Simulation summary

tetragonal HfWO5 (No. 107)
functional: DFT-PBEsol
volume per atom: 19.2 Å^3/atom

LaScO3 (I4/mcm)
functional: DFT-PBE
electron effective mass m*: 0.89 mₑ

orthorhombic TaMo (No. 65)
functional: DFT-PBE
ρ_calc: 13.61 g/cm³
average nearest-neighbor distance: 2.759 Å
unit cell dimension a: 3.233 Å
cell parameter along the b axis: 4.673 Å
c-axis lattice parameter: 4.473 Å
avg. NN distance at the Ta site (8 neighbors): 2.800 Å

BiF5 (I4/m)
functional: PBE+D3(BJ)
c-axis lattice parameter: 4.338 Å
ρ_calc: 5.388 g/cm³
average nearest-neighbor distance: 2.027 Å
experiment: a = 6.581, c = 4.229 Å (diffraction), density 5.55 g/cm³ (298 K)

trigonal Ga2AlAs3 (No. 156)
functional: RPBE+D3(BJ)
harmonic mean of the directional hole effective masses: 0.136 mₑ

tetragonal Pb2HfTiO6 (No. 123)
functional: PBE0
theoretical electronic band gap: 3.56 eV

Hf4AlN3 (P63/mmc), -0.5% biaxial strain in the (0001) plane
functional: DFT-PBEsol
volume per atom: 13.3 Å^3/atom

fluorite-type CoSi2 (Fm-3m), +1.5% biaxial strain in the (001) plane, other dimensions held
functional: GFN1-xTB (tight binding)
strain energy per atom: 6.951 meV atom⁻¹
mean biaxial stress (tension positive): 4.996 GPa

δ-molybdenum mononitride (No. 186), +2% biaxial strain parallel to (0001)
functional: DFT (LDA)
unit cell dimension a: 5.773 Å
c-axis lattice parameter: 5.527 Å
ρ_calc: 9.156 g/cm³
average nearest-neighbor distance: 2.132 Å
shortest Mo nearest-neighbour distance: 2.119 Å
first-shell Mo bond distance (max.): 2.206 Å
experiment: unstrained MoN (hexagonal): density 9.2 g/cm³ (298 K); unstrained MoN (hexagonal, N superlattice, P63mc): a = 5.725, c = 5.608 Å

Pb3Si5Ge8 (Pmm2)
functional: PW91
DOS within ~0.4 eV of EF: 0.143 states/eV per atom

cubic In4SbP3 (No. 215), +3% biaxial strain parallel to (001)
functional: DFT-r2SCAN
strain energy per atom: 12.18 meV atom⁻¹
mean biaxial stress (tension positive): 2.284 GPa

orthorhombic Ta2VAl9 (No. 69)
functional: DFT-PBE
theoretical electronic band gap: 0.00 eV

Ag3Cu3Sn2 (Pmm2), -1.5% biaxial strain in the (100) plane
functional: DFT-PBEsol
DOS within ~0.2 eV of EF: 0.265 states/eV per atom
strain energy per atom: 3.151 meV atom⁻¹
mean biaxial stress (tension positive): -2.038 GPa

CuPt-ordered GaAlAs2 (No. 160)
functional: DFT-r2SCAN
volume per atom: 22.9 Å^3/atom

trigonal MgCd2ZnS4 (No. 156), [1-100] axis strained uniaxially by -1%
functional: HSE06@PBE
theoretical electronic band gap: 2.44 eV

orthorhombic Hf2CoNi3Si4 (No. 21), -1.5% biaxial strain parallel to (100)
functional: DFT-PBE
unit cell dimension a: 5.365 Å
cell parameter along the b axis: 9.557 Å
c-axis lattice parameter: 5.211 Å
ρ_calc: 8.754 g/cm³
average nearest-neighbor distance: 2.362 Å
shortest Ni nearest-neighbour distance: 2.245 Å

Hf3SnS8 (P2/m)
functional: WC
remark: doubtful
electron effective mass m*: 0.39 mₑ

monoclinic Sc2TiSiO7 (No. 8)
functional: r²SCANh
theoretical electronic band gap: 5.42 eV

PbGe3Si2N8 (Pm)
functional: DFT-PBEsol
remark: doubtful: it includes the strain energy of another functional's geometry
ΔHf: -0.20 eV atom⁻¹

orthorhombic V3Mn3Sn2 (No. 38), +0.8% biaxial strain parallel to (001)
functional: DFT-PBEsol
total magnetic moment per atom: 0.37 μ_B/atom

cubic barium zirconate
functional: rigid-ion Morse (force field)
shear modulus (VRH average): 104.3 GPa
Hill Young's modulus EH: 262.3 GPa
elastic tensor component C11: 375.9 GPa
elastic tensor component C12: 82.82 GPa
elastic tensor component C44: 82.80 GPa
VRH Poisson's ratio: 0.258
experiment: shear modulus 97.2 GPa (polycrystal, 96% dense, 298 K), Young's modulus 243 GPa, Poisson's ratio 0.31

trigonal MnFePd (No. 156)
functional: DFT-PBEsol
remark: not the ground state; doubtful
DOS within ~0.2 eV of EF: 0.890 states/eV per atom
spin polarization near EF: -13.06 %

Rh (Fm-3m)
functional: DFT-r2SCAN
elastic tensor component C44: 197.5 GPa
VRH Poisson's ratio: 0.257
longitudinal wave speed cL in a polycrystal: 6.343 km/s
polycrystalline transverse sound velocity: 3.628 km/s
Debye temperature (elastic): 501.3 K
experiment: C44 184.1 GPa (single crystal, 300 K), Poisson's ratio 0.26 (polycrystal, 295 K), longitudinal speed of sound 6190 m/s, transverse speed of sound 3470 m/s, Debye temperature 480 K (compiled low-temperature limit)

hexagonal CrFeB4 (No. 187), [1-100] axis strained uniaxially by +2%
functional: TPSS
DOS within ~0.2 eV of EF: 0.467 states/eV per atom